CuGaGe2O6 (R3) / PBEsol / mean atomic volume 10 Å^3/atom
MoSTe (F-43m, cubic) / HSE06 / mean atomic volume 22 Å^3/atom
chalcopyrite ZnGeN2 / r²SCAN / mean atomic volume 11 Å^3/atom [expt.: ZnGeN2 (Pna21): volume 11.40 Å³/atom (diffraction)]
La2Y2O4TeSe (Amm2), +1% biaxial strain in the (001) plane / MACE-MPA-0+D3(BJ) (machine-learned potential) / mean atomic volume 20 Å^3/atom
Ta2MoN3 (R32, rhombohedral), -1% uniaxial strain along [0001] / r2SCAN+SOC / mean atomic volume 10 Å^3/atom
SrCaGe2Se4 (P2/m, monoclinic), -2.4% biaxial strain in the (001) plane / PBEsol / mean atomic volume 24 Å^3/atom
V2W (P-3m1, trigonal) / LDA / mean atomic volume 14 Å^3/atom
SnGeSb2Se5 (R3m, rhombohedral) / rVV10 / mean atomic volume 28 Å^3/atom
Ti6In2N (Fm-3m, cubic) / HSE06 / mean atomic volume 16 Å^3/atom
KHTe (P21/m) / r2SCAN50+SOC / mean atomic volume 31 Å^3/atom
Ba2ZrSnO6 (Fm-3m) / LDA / mean atomic volume 14 Å^3/atom
SiP (C2/m, monoclinic) / r2SCAN+rVV10 / mean atomic volume 21 Å^3/atom [expt.: SiP (Cmc21): volume 20.64 Å³/atom (293 K, diffraction)]
Be2HgZnS4 (R3m) / PBEsol / mean atomic volume 18 Å^3/atom
La4O4BrClI2 (I4mm, tetragonal) / AM05 (remark: doubtful: it relaxed to a cell whose proportions differ from the given one's by over 8%) / mean atomic volume 27 Å^3/atom
TaVPt6 (Cmmm, orthorhombic), +1.6% biaxial strain in the (001) plane / PET-OMat-S (machine-learned potential) / mean atomic volume 16 Å^3/atom
NiGaGe (P4/nmm, tetragonal) / PET-OMat-S (machine-learned potential) / mean atomic volume 15 Å^3/atom
Ni2Pt (P-3m1, trigonal) / r2SCAN+rVV10 / mean atomic volume 12 Å^3/atom
ScPtCuZn (F-43m, cubic) / PBEsol / mean atomic volume 15 Å^3/atom
Zr3Rh2In3 (P-62m, hexagonal) / PET-OMAD-S (machine-learned potential) / mean atomic volume 19 Å^3/atom
CaMg (Pm-3m, cubic) / HSE12s / mean atomic volume 32 Å^3/atom
pyrochlore Lu2V2O7, -1.2% uniaxial strain along [110] / MACE-MPA-0 (machine-learned potential) / mean atomic volume 11 Å^3/atom
NbW3VC5 (P3m1) / r²SCAN / mean atomic volume 10 Å^3/atom
TlInBi2S4 (R-3m, rhombohedral), 2 + 2 superlattice / r2SCAN+rVV10+SOC / mean atomic volume 25 Å^3/atom
Sc2Ru2Al (Immm, orthorhombic) / r²SCAN / mean atomic volume 18 Å^3/atom
ZrNb3C2P2 (P3m1, trigonal) / HSE06 / mean atomic volume 14 Å^3/atom
Au3Zn2Al (Cmmm, orthorhombic) / r²SCAN / mean atomic volume 16 Å^3/atom
SbOBr (P4/nmm) / r2SCAN+D3(BJ) / mean atomic volume 20 Å^3/atom
Ba2LiMgAu4Zn4 (C2/m, monoclinic) / PBEsol / mean atomic volume 22 Å^3/atom
wurtzite ZnTe (P63mc) / r2SCAN+D3(BJ) / mean atomic volume 28 Å^3/atom [expt.: volume 27.59 Å³/atom (diffraction)]
La2Ni3Ge (P-6m2), +1% biaxial strain in the (0001) plane / MACE-MPA-0 (machine-learned potential) / mean atomic volume 21 Å^3/atom
MgRuIrGe (F-43m, cubic) / HSE06 / mean atomic volume 14 Å^3/atom
vacancy-ordered double perovskite Cs2PtCl6, at 2 GPa / PBEsol / mean atomic volume 26 Å^3/atom [expt.: Cs2PtCl6 (Fm-3m) at ambient pressure: volume 29.35 Å³/atom (diffraction)]